| crystal | symmetry | system | functional | remark | result | observed |
|---|---|---|---|---|---|---|
| ZnBi2F8 | #12 | (010) slab, 3.7 Å film | r2SCAN+D3(BJ) | - | ionization potential (IP) 7.8 eV | - |
| TeAsCl | #186 | sheet, 2 layers | HISS | - | computed lowest direct band-gap energy E_dir 1.127 eV; directionally averaged hole effective mass (harmonic mean) 0.805 m_0 | - |
| ScV2B6 | #191 | (10-10) slab, 4.5 Å film | r2SCAN+D3(BJ)-ATM | - | WF 5.3 eV | - |
| Ga4AlP4Sb | Cm | (010) surface, 3.9 Å film | HISS+SOC | - | computed lowest direct band-gap energy E_dir 2.850 eV | - |
| Fe9PtPdNi | #6 | neutral Fe monovacancy (next to 8 Fe, 2 Ni, 1 Pd and 1 Pt), 24-atom cell | vdW-DF2 | - | electronic density of states near the Fermi level (within about 0.4 eV) 1.407 states/eV per atom; spin polarization near EF -17.84 %; total magnetization of the cell 44.73 Bohr magnetons; largest local magnetic moment (spin contribution) 2.521 Bohr magnetons | - |
| AlB3N4 | #160 | - | DFT-r2SCAN | - | length of lattice vector a 2.702 Å; cell length c 26.58 Å | - |
| Au4Si | #121 | - | HSEsol | - | electronic density of states near the Fermi level (within about 0.2 eV) 0.086 states/eV per atom | - |
| ordered Ga0.25Al0.75Sb | #156 | substitutional Ge impurity at the Ga site, 1 in 4 | DFT-PBEsol | - | substitutional energy 0.9 eV | - |
| InGa5Se5S | Cm | sheet, 1 layer | DFT (LDA) | doubtful | ionization potential (IP) 5.8 eV | - |
| PtSSe | #164 | substitutional Ga impurity at the Pt site, 1 in 8 | rSCAN | - | electronic density of states near the Fermi level (within about 0.4 eV) 0.191 states/eV per atom | - |
| Mn2As | #216 | (110) slab, 5.8 Å film | DFT-PBEsol | doubtful | electronic density of states near the Fermi level (within about 0.2 eV) 0.740 states/eV per atom; spin polarization near EF 24.33 %; largest local magnetic moment (spin contribution) 2.951 Bohr magnetons | - |
| InSb2S4Cl | #12 | - | r2SCAN+D3(BJ) | - | average distance d_avg from Cl to the 2 nearest atoms 2.688 Å | - |
| Ca2Pt2Ga | #2 | substitutional Al impurity at the Ga site, 1 in 6 | DFT-HSE06 | - | electronic density of states near the Fermi level (within about 0.4 eV) 0.279 states/eV per atom | - |
| SnHgS2 | P-3m1 | (10-10) surface, 12.6 Å film | r2SCAN+D3(BJ)-ATM | - | ionization potential (IP) 5.5 eV | - |
| WPt2 | Cmcm | (001) surface, 9.0 Å film | WC | doubtful: it includes the strain energy of another functional's geometry | surface energy γ 2.5 J/m2 | - |
| MnCo7 | #225 | neutral C interstitial, 32-atom cell | DFT-r2SCAN | - | electronic density of states near the Fermi level (within about 0.4 eV) 0.724 states/eV per atom; spin polarization near EF -56.36 %; largest local magnetic moment (spin contribution) 3.357 Bohr magnetons | - |
| ordered LiIn0.5Ga0.5Se2 | #82 | neutral Ga antisite on the Li site (site 1 of 2), 40-atom cell | DFT-PBEsol | - | computed widest gap in the density of states around EF 1.257 eV; computed energy gap between occupied and unoccupied states 0.624 eV | - |
| ordered Sn0.75Si0.25O2 | #156 | - | DFT-PBEsol | - | conduction-band effective mass 0.36 m_0 | - |
| RhP3 | #204 | neutral P monovacancy, 32-atom cell | DFT-r2SCAN | - | electronic density of states near the Fermi level (within about 0.4 eV) 0.168 states/eV per atom | - |
| TaIr7 | #225 | neutral C interstitial, 32-atom cell, Ta-rich | OFR2 | doubtful: it includes the strain energy of another functional's geometry | energy of formation 2.1 eV | - |
| AgZn4 | #139 | (101) slab, 8.2 Å film | vdW-DF | doubtful: it includes the strain energy of another functional's geometry | surface energy γ 0.9 J/m2 | - |
| FeSeS | #198 | neutral Se monovacancy, 24-atom cell, from the pure elements | SevenNet-0 (machine-learned potential) | - | energy of formation 2.5 eV | - |
| MgY4In3 | #139 | - | DFT-r2SCAN | - | V/N 27 A^3/atom | - |
| Sn5GeS6 | - | sheet | DFT-PBEsol | - | mean NN distance 2.521 Å; out-of-plane distance between the outermost atoms 2.902 Å; length of lattice vector a 5.710 Å; cell length b 8.986 Å; average distance d_avg from Ge to the 3 nearest atoms 2.472 Å; average distance d_avg from Sn to the 3 nearest atoms 2.692 Å | - |
| monoclinic ZrO2 | - | substitutional Ru impurity at the Zr site, 12.5% Ru | DFT-HSE06 | - | computed widest gap in the density of states around EF 2.143 eV; computed energy gap between occupied and unoccupied states 2.143 eV; total magnetization of the cell 2 Bohr magnetons; largest local magnetic moment (spin contribution) 1.283 Bohr magnetons | undoped ZrO2 (P21/c): band gap = 5.5 eV |
| Hf2Zr2VN5 | #166 | substitutional B impurity at the N site (next to 3 Hf and 3 Zr), 1 in 20 | DFT-PBEsol | doubtful: the cells may differ in a second way, such as a distortion that only some of them made, so their differences needn't come from the stated change | electronic density of states near the Fermi level (within about 0.4 eV) 0.363 states/eV per atom | - |
| AgCuHgSiS4 | I-4 | (100) surface, 5.5 Å film | r2SCAN+D3(BJ)-ATM | - | ionization potential (IP) 6.0 eV | - |
| orthorhombic RuB2 | - | substitutional Ti impurity at the Ru site, 1 in 8 | DFT-r2SCAN | - | substitutional energy -0.9 eV | - |
| Mg3Ga2Si3N8 | #81 | neutral Ga monovacancy (site 1 of 2), 32-atom cell, from the pure elements | DFT-PBEsol | - | energy of formation 7.9 eV | - |
| CrAl3 | - | (0001) film, about 9 Å thick | PBEsol+SOC | - | WF 4.4 eV | - |
| Y10FeNiTe8 | P4/m | - | DFT-r2SCAN | - | electronic density of states near the Fermi level (within about 0.4 eV) 0.605 states/eV per atom | - |
| Pt3Ni2Au | #123 | (110) slab, 7.7 Å film | DFT-PBEsol | - | surface energy γ 2.1 J/m2 | - |